Calculations on the Ni-Pt compound NiPt2 (Immm) with DFT (r2SCAN) yield a highest magnetic moment on any atom of 1.00 μ_B, a magnetisation μ0M of 0.48 T, a magnitude of the spin polarisation of the Fermi-level density of states of 52 % and an energy of the lowest non-ferromagnetic order relative to the ferromagnetic state of 42 meV per magnetic atom.
With r2SCAN+rVV10, we obtain for the (100) BiAg2IO6 surface (P-1) a surface formation energy of 0.7 J/m².
With r2SCAN+U, we obtain for Mn3WO6 (manganese tungsten oxide) (R-3) an atomic volume of 12 Å³/atom. Experiment gives Mn3WO6 (R-3) a volume of 11.96 Å³/atom (diffraction).
With DFT (r2SCAN), we obtain for NaHF2 (sodium acid fluoride) (R-3m) a bulk modulus K of 38 GPa.
With DFT (r2SCAN), we obtain for Sr5O4 (strontium oxide) (Cmcm) a net magnetization of 0.0 μB/atom.
With r2SCAN+U, we obtain for Rh2O3 (dirhodium trioxide) (R-3c) (without spin polarization) an atomic volume of 11 Å³/atom.
Calculations on MnV4Te4 (manganese vanadium telluride) (Cm) with r2SCAN+rVV10 yield a net magnetization of 0.1 μB/atom.
Calculations on CuRuO4 (copper ruthenium oxide) (P2/c) with r2SCAN+rVV10 yield a calculated density of 6.38 g/cm3, an E_coh per atom of 4.62 eV atom⁻¹ and a total density of states (TDOS) at EF of 0.246 per eV per atom.